Calculated properties

Crystal, Symmetry, Case, Theory, Remark, Result, experimental value
CaSiH6, #148, -, HSE06, -, calculated minimum direct band gap 4.467 eV; mh* (harmonic average over directions) 0.802 m_0, -
SnVMoS6, P3m1, at 3 GPa, r²SCAN+rVV10, -, volume per atom 18.3 Å³/atom, -
Na2BrI, #123, -, PBEsol, -, volume per atom 29.5 Å³/atom, -
Al2TiO5, Pnnm, at 20 GPa, PBEsol, -, volume per atom 10.5 Å³/atom, -
ZnPb4S2Se3, I-4m2, -, SevenNet-l3i5 (machine-learned potential), without LO-TO splitting, highest-frequency Γ mode without LO–TO splitting 229 cm-1, -
TiHfO4, #65, lattice parameters set to HfGeO4 values, HSE06, -, bulk modulus K 290 GPa, "TiHfO4 (columbite-type (alpha-PbO2), disordered cations, Pbcn): bulk modulus = 147 GPa (ceramic, 300 K, high-pressure x-ray diffraction)"
Ni2Pd3PtFe2, #47, -, PET-OMat-S (machine-learned potential), -, volume per atom 13.6 Å³/atom, -
stannite ZnAg2SiSe4, #121, -, HSE06, -, calculated band gap 1.43 eV, -
CoCaS2O8, #12, parallel spin alignment, HSEsol, -, magnetic moment 0.25 μB/atom, -
HgPb3Se2Te2, #38, -, PBEsol, -, heat of formation -0.33 eV atom⁻¹, -
α-cristobalite GeO2, -, uniaxial strain ∥ [110]: -2.4%, LDA, -, electron effective mass m* 0.43 m_0, -
Mg4La3Sr, #65, -, r²SCAN+SOC, -, average DOS within approximately ±0.4 eV of the Fermi level 0.998 states/eV per atom, -
Cd3Y3AgCuZn, P-6, -, HSE06, -, average DOS within approximately ±0.2 eV of the Fermi level 0.512 states/eV per atom, -
Gd3S2F4, #139, -, WC, -, magnetic moment 2.26 μB/atom, -
RbPbBr3, R-3c, -, r2SCAN, -, heat of formation -1.56 eV atom⁻¹, -
FeCo7, P-6m2, -, PBEsol, -, magnetic moment 1.66 μB/atom, -
FeRu3Al12, Amm2, -, r2SCAN, -, lattice parameter along the a axis 6.469 angstrom; lattice parameter b 9.096 angstrom; unit cell dimension c 9.094 angstrom; crystal density 4.238 g/cm^3; avg. NN distance rNN 2.409 angstrom; shortest Al–neighbor distance in the first coordination shell 2.351 angstrom, -
NbHfSr2Se6, #123, -, MACE-MPA-0 (machine-learned potential), -, volume per atom 27.2 Å³/atom, -
MoTa2Ti, #225, -, LAK, -, volume per atom 17.8 Å³/atom, -
Tm2O2Se, #164, lattice parameters set to Tm2O2S values, LDA (VWN), -, magnetic moment 0.78 μB/atom, -
HgMg2S2Te, #8, -, WC, doubtful, mh* (harmonic average over directions) 0.367 m_0, -
Ta4Rh, I4/m, -, vdW-DF2, -, average DOS within approximately ±0.2 eV of the Fermi level 0.764 states/eV per atom, -
Hf5C4O, #166, lattice parameters set to Ti5C4O values, MACE-MPA-0 (machine-learned potential), -, bulk modulus K 538 GPa, -
Zn2Au2Sr, #129, lattice parameters set to SrAu2Al2 values, PBEsol, -, average DOS within approximately ±0.2 eV of the Fermi level 0.452 states/eV per atom, -